When WSe2 (P63/mmc) is measured, the volume is 20.15 Å³/atom (diffraction). Calculations on WSe2 (P42/mnm) with OFR2 yield a volume per atom of 21 A^3/atom.
Calculations on BeHgS2 (Pmn21) with LDA yield a calculated direct band gap of 1.123 eV.
With HISS, we obtain for BaCuSn2Ge (I4mm) a volume per atom of 25 A^3/atom.
Calculations on Be3N2 (P63/mmc) with r2SCAN yield a static εr of 18.
With SevenNet-l3i5 (machine-learned potential), we obtain for FeAu2Rh (I-4m2) (at a pressure of 4 GPa) (remark: without LO-TO splitting) a highest Γ-point phonon frequency of 172 cm⁻¹.
With PBEsol, we obtain for AlB2-type ScB2 (-1.6% isotropic strain within the (0001) plane) (remark: without LO-TO splitting) a highest Γ-point phonon frequency of 835 cm⁻¹.
With rSCAN, we obtain for SrPtAl (P-62m) a formation enthalpy of -0.8 eV atom⁻¹.
Calculations on NiIn2 (Fm-3m) with MS2 (remark: doubtful) yield an average DOS within approximately ±0.4 eV of the Fermi level of 0.405 states/eV per atom.
As measured, unstrained ZnS (cubic, F-43m) has a thermal conductivity of 27 W/(m K) (300 K). As measured, unstrained ZnS (phase not stated) has a thermal conductivity of 0.27 W/(cm K), or 27 W/(m K) (300 K, pulse method). As measured, unstrained ZnS (wurtzite, P63mc) has a thermal conductivity of 27 W/(m K) (in the basal plane). With PET-OMAD-S (machine-learned potential), we obtain for 4H-ZnS (P63mc) (+1.6% uniaxial strain along [0001]) a direction-averaged lattice contribution to the thermal conductivity at 300 K of 34.51 W/mK, a lattice thermal conductivity perpendicular to the c axis at 300 K of 35.24 W/mK, a c-axis κ_lat at 300 K of 33.05 W/mK and a lattice thermal conductivity (κxx + κyy + κzz)/3 at 300 K with one isotope per element of 38.32 W/mK.
With PBEsol, we obtain for LaHfSbO6 (P312) a volume per atom of 14 A^3/atom.
With PBEsol, we obtain for Au2HgSiTe4 (I-42m) a shear modulus (VRH average) of 15.66 GPa, a Hill-averaged Young's modulus of 42.88 GPa, an elastic constant C11 of 68.96 GPa, an elastic constant C12 of 47.45 GPa, an elastic constant C13 of 49.48 GPa and an elastic constant C33 of 62.30 GPa.
Calculations on Sc2CoIn (P4/mmm) (-1.5% isotropic strain within the (100) plane) with PBEsol yield a volume per atom of 18 A^3/atom.